- AlGaO$_{3}$ in R3c, (11$\bar{2}$0)-oriented surface, thickness t = 7.3 Å: PBE calculated minimum direct band gap 2.355 eV [measured: AlGaO3 (alloy, R-3c): band gap = 6.45 eV (film, XPS energy-loss onset)]
- fluorite-type strontium fluoride, (111)-oriented surface, thickness t = 16.9 Å: PBEsol calculated minimum direct band gap 6.430 eV